* Cd2SnGeP4 (I-4), +2.4% biaxial strain in the (100) plane: MACE-MPA-0+D3(BJ) (machine-learned potential) ΔE vs. the undeformed cell 5.583 meV/atom, average in-plane normal stress (+ tensile, − compressive) 1.559 GPa
* SnZn$_3$SSe$_3$ (Pmm2, orthorhombic): PET-MAD-S 1.6 (machine-learned potential) min. optical phonon freq. at Γ (imag. as negative) -61.00 1/cm
* PbCl2 (P21/m), +1.5% biaxial strain in the (100) plane: r2SCAN meta-GGA calculated direct band gap 4.173 eV; vs experiment: PbCl2 (Pnma): band gap 4.86 eV (probably a direct gap, at an unstated temperature, from optical spectra, on microcrystals embedded in NaCl)
* Nb$_2$Cu (P4/nmm, tetragonal): HSE06 hybrid DFT atomic volume 16.1 Å³/atom
* SnGe$_4$Se$_4$Te (R3m, rhombohedral): HSE06 hybrid DFT electron effective mass 0.24 m_e
* CdHg$_2$Zn$_2$S$_5$ (R3m, rhombohedral): r2SCAN meta-GGA (remark: without LO-TO splitting) top zone-centre optical mode 333 1/cm
* Au2GeSTe2 (P3m1), on the lattice of In2GeSTe2: r2SCAN meta-GGA (remark: doubtful: a control may not isolate what it is meant to, or may not be quite as described) nearest-neighbor distance averaged over all atoms 2.777 Å, average distance from the Au site to its 6 nearest neighbors 2.961 Å
* Ba3CaO4 (Pm-3m): DFT (PBEsol) atomic volume 19.5 Å³/atom
* Te$_2$SbAsI$_2$ (Pm, monoclinic): r²SCAN+D3(BJ) atomic volume 35.2 Å³/atom
* CH$_4$ (C2/c, monoclinic), at 8 GPa: OFR2 calculated E$_g$ 8.43 eV
* cubic Na$_3$Sb, -0.5% uniaxial deformation along [001]: HSE06 hybrid DFT calculated E$_g$ 1.09 eV; vs experiment: unstrained Na3Sb (α, P63/mmc): band gap 1.1 eV
* B2 SrO: DFT (PBEsol) E − E$_{rocksalt}$ 371.7 meV/atom